trigonal ordered MoS₀.₂₅Se₁.₇₅ (space group #156) / PBE+D3(BJ) / unit-cell edge length a 3.261 Å / lattice constant c 25.29 Å / ρ_calc 6.906 g/cm³ / average distance from each atom to its closest neighbor 2.507 Å / distance from selenium to the closest atom in its first coordination shell 2.524 Å / longest Se–X distance (X = first-shell neighbor) 2.533 Å
tetragonal PbSnBa₂O₆ (space group #123) / PBEsol / volume per atom 15.0 Å³/atom
rhombohedral ordered W₀.₅Mo₀.₅ (space group #166) / PET-OMat-S (machine-learned potential) / energy relative to the P21/m phase 398.1 meV/atom
trigonal ZrTi₂S₃Se₃ (space group #156), +1.5% uniaxial strain along [1-100] / LDA / elastic strain energy 1.645 meV/atom / σ_uniaxial (tensile > 0) 1.724 GPa
AlB2-type TaB2 (space group P6/mmm), +1.5% biaxial strain in the (0001) plane / LAK / frequency of the lowest Γ-point optical mode (negative values denote imaginary frequencies) 383.0 cm-1
FeCoPtNi (space group Pmmm), +1% biaxial strain in the (001) plane / PET-OMat-S (machine-learned potential) / elastic strain energy 2.065 meV/atom / mean in-plane stress (negative in compression) 2.601 GPa
monoclinic Sn₂Fe₅VGe₂ (space group #8) / MACE-MPA-0 (machine-learned potential) (remark: without LO-TO splitting) / ω_max(Γ) 215 cm-1
tetragonal CoCuMg₁₄O₁₆ (space group #123) / PET-OMat-S (machine-learned potential) / volume per atom 9.7 Å³/atom
orthorhombic MoTiSi₄ (space group #38), -1.2% biaxial strain in the (100) plane / SevenNet-l3i5 (machine-learned potential) / volume per atom 14.1 Å³/atom
MgGa2N2 (space group R-3m) / PBE+D3 / direction-averaged hole mass mh (harmonic mean) 0.298 mₑ
MgO2 (space group Pa-3) / LAK / calculated bandgap 4.75 eV [experiment: MgO2 (Pa-3): optical gap = 4.41 eV (nanostructure, UV-Vis absorption)]
tetragonal ordered Mg₀.₅Cd₀.₂₅Zn₀.₂₅S (space group #121), +1.2% biaxial strain in the (001) plane / PET-MAD-S 1.6 (machine-learned potential) / volume per atom 22.6 Å³/atom
Cr2AlAs (space group P21), +1.5% biaxial strain in the (100) plane / PBEsol / unit-cell edge length a 4.611 Å / b lattice parameter 4.786 Å / lattice constant c 4.822 Å / ρ_calc 6.432 g/cm³ / average distance from each atom to its closest neighbor 2.390 Å / distance from aluminum to the closest atom in its first coordination shell 2.480 Å
tetragonal PbAl₂SrO₆ (space group #123), at 2 GPa / r2SCAN / unit-cell edge length a 3.774 Å / lattice constant c 7.447 Å / ρ_calc 6.965 g/cm³ / average distance from each atom to its closest neighbor 2.026 Å / avg. NN distance at the Al site (6 neighbors) 1.879 Å
orthorhombic HfMoS₄ (space group #65) / LAK / electronic DOS in a window of about ±0.2 eV centered on the Fermi energy 0.800 states/eV per atom
2H-WSe₂ (space group #194), +3% uniaxial strain along [11-20] / CHGNet 0.3.0+D3(BJ) (machine-learned potential) / volume per atom 20.2 Å³/atom [experiment: unstrained WSe2 (P63/mmc): volume = 20.26 Å³/atom (diffraction)]